K$_{2}$CdSnO$_{4}$ (No. 82) was studied in DFT-HSE06, where its theoretical minimum direct band gap equals 3.151 eV.

Within DFT-r2SCAN, Rb$_{2}$AgRhH$_{6}$ (No. 164) is found to have a theoretical minimum direct band gap of 2.659 eV.

Within SCAN, Sc$_{3}$GaO$_{6}$ (No. 164) (with the lattice vectors of Sc$_{3}$InO$_{6}$) is found to have a theoretical minimum direct band gap of 2.563 eV.

Within DFT-HSE06, SiO2 (C2221) (+3.6% shear strain between [100] and [010]) is found to have a theoretical minimum direct band gap of 7.516 eV. As measured, unstrained SiO2 (P42/mnm) has an optical gap of 8.75 eV (single crystal, 290 K, optical absorption threshold).

In2O3 (C2/m) (-3% uniaxial strain along [100]) was studied in DFT-HSE06, where its theoretical minimum direct band gap equals 2.274 eV, its E$_{strain}$ equals 3.246 meV atom⁻¹ and its stress along the uniaxial loading direction (positive for tension) equals -2.740 GPa. In experiments on unstrained In2O3 (Ia-3), the optical gap is 3.7 eV (roughly, the onset of strong absorption, above a weak onset, at an unstated temperature).

ScGaN$_{2}$ (No. 156) (-3% [1$\bar{1}$00] uniaxial strain) was studied in DD-r2SCANH, where its theoretical minimum direct band gap equals 3.657 eV.

Within OFR2, Ba4Hf3O10 (I4/mmm) (at 8 GPa) is found to have a theoretical minimum direct band gap of 3.833 eV.

Within M05-2X, cadmium carbodiimide (CdCN$_{2}$) (No. 166) is found to have a theoretical minimum direct band gap of 6.366 eV.